First-principles data

AlInAu₂Sb₄ (P222), on the lattice of AlInGa2Sb4 by WC -> DOS near EF (about ±0.2 eV) 0.517 states/eV per atom
HfPdTi (Pnma), at 10 GPa by LDA -> DOS near EF (about ±0.4 eV) 1.076 states/eV per atom
Sc₂InAlO₆ (R3) by LDA -> V/N 10.7 Å3/atom
LaCd₄ (I4/mmm), +3.6% shear strain between [100] and [001] by r²SCAN -> mean nearest-neighbour distance 2.922 Å, minimum first-shell distance around Cd 2.736 Å, maximum distance from Cd to its first-shell neighbors 3.266 Å
L12 Fe₃Ni, -1% uniaxial strain along [001] by EAM (force field) -> V/N 10.5 Å3/atom
trigonal Se (P3221) by PBE+D3(BJ) -> a 4.059 Å, c 5.136 Å, mass density 5.367 g/cm3, mean nearest-neighbour distance 2.445 Å, minimum first-shell distance around Se 2.445 Å, maximum distance from Se to its first-shell neighbors 2.445 Å [experiment: a = 4.35, c = 4.96 Å (A8), density = 4.808 g/cm³ (hexagonal, 299 K)]
D019 Ti₃Sn (P6₃/mmc) by rSCAN -> DOS near EF (about ±0.2 eV) 0.956 states/eV per atom
Tl (P63/mmc) by PBE+D3(BJ) -> V/N 29.6 Å3/atom [experiment: volume = 28.57 Å³/atom (297 K, diffraction)]